First-principles data

[HSE06 hybrid DFT] Ti2InN [R-3m]: DOS within ~0.2 eV of EF = 0.400 states/eV per atom, mean Fermi velocity ⟨vF⟩ = 3.502 10⁵ m/s
[AM05] Hf3CuZn8 [Cm], neutral V_Zn defect (site 4 of 4), supercell size: 36 atoms, reference: pure elements (remark: doubtful: it includes the strain energy of another functional's geometry): energy of formation = 1.53 eV
[WC] NiCu2AgAl [Pm]: DOS within ~0.4 eV of EF = 0.634 states/eV per atom, spin polarization around the Fermi energy = -14.75 %, largest atomic spin magnetic moment = 0.210 μB, E_mix (ref. NiCu3Al and NiAg3Al, both R3m) = 48.83 meV/atom
[r2SCAN meta-GGA] Cr4SnS8 (001) [F-43m], 5.0 Å thick film: VBM depth below vacuum = 5.41 eV
[HSE06 hybrid DFT] M-fergusonite lutetium niobate, Fe_Nb defect, 1 out of 4 (remark: doubtful: it includes the strain energy of another functional's geometry): substitution energy = 8.36 eV
[SCAN] MgMnNi2N [P4/mmm]: net magnetization = 0.72 μ_B/atom
[DD-PBE0] MgBeZn2Te4 [P3m1]: theoretical maximum gap around the Fermi energy = 2.601 eV, theoretical energy gap between occupied and unoccupied states = 2.601 eV
[HSE06 hybrid DFT] AgZrPO5 [C2/c], Ge_P defect, 1 out of 4: lattice constant a = 7.023 Å, lattice constant b = 8.821 Å, lattice parameter c = 7.692 Å, average distance from the dopant site to its 4 nearest neighbors = 1.755 Å, change in cell volume per atom = -0.598 %
[HSE03] LaNiCu11 [P-1], neutral Cu vacancy (next to 8 Cu and 2 Ni), 26-atom cell: DOS within ~0.4 eV of EF = 0.300 states/eV per atom
[r2SCAN+rVV10] VCrCl4I2 [C2/m] (remark: not the ground state): avg. distance from V to its 4 NNs = 2.382 Å, avg. distance from Cr to its 4 NNs = 2.351 Å
[DFT (PBEsol)] MoCu (110) [P4/mmm], 9.1 Å thick film: DOS within ~0.2 eV of EF = 1.185 states/eV per atom
[HSEsol] AlB2-type yttrium diboride [P6/mmm], Re_Y defect, 1 out of 18: DOS within ~0.4 eV of EF = 0.220 states/eV per atom
[HSE06 hybrid DFT] ordered Cu2SiTe2.5Se0.5 [P1]: theoretical energy band gap = 0.95 eV
[GW (G0W0@PBEsol)] Bi2Se2Te [R3m], 2D sheet, 2-layer: theoretical smallest direct gap = 0.816 eV [measured: bulk Bi2Se2Te (alloy, R-3m): band gap 0.25 eV (ARPES at 10-80 K)]
[MS-PBEl] Fe5Zn (010) [Cmmm], 17.8 Å thick film: E_vac − EF = 4.55 eV
[r2SCAN meta-GGA] A15 triniobium tin [Pm-3n], Sb_Sn defect, 1 out of 8: DOS within ~0.4 eV of EF = 1.078 states/eV per atom
[r2SCAN meta-GGA] WMo11 [Immm], neutral W_Mo defect (site 2 of 5), 24-atom cell, Mo-rich growth conditions: energy of formation = 0.03 eV
[DFT-LDA] V2CoAl [I4/mmm]: DOS within ~0.4 eV of EF = 1.022 states/eV per atom, spin polarization around the Fermi energy = -0.22 %, largest atomic spin magnetic moment = 0.078 μB
[MS0] KPrS2 [R-3m]: largest atomic spin magnetic moment = 1.900 μB
[WC] InGa2V3C3Ge3, sheet: DOS within ~0.4 eV of EF = 0.519 states/eV per atom
[HSE06+D3(BJ)] tantalum(IV) sulfide [C2/m]: V/N = 18.2 Å^3/atom [measured: TaS2 (Fmm2): volume 35.06 Å³/atom (diffraction)]
[vdW-DF2] PdNi3 (11-20) [R-3m], 5.1 Å thick film: E_vac − EF = 5.05 eV
[r2SCAN+rVV10] BaMnS2O8 [R-3], neutral H_i defect, 36-atom simulation cell: total spin moment ms of the cell = 14.07 μB, largest atomic spin magnetic moment = 4.257 μB
[r2SCAN meta-GGA] MnAuZn2 [I-4m2], neutral Zn-on-Mn antisite, 32-atom cell, from the pure elements: energy of formation = 0.40 eV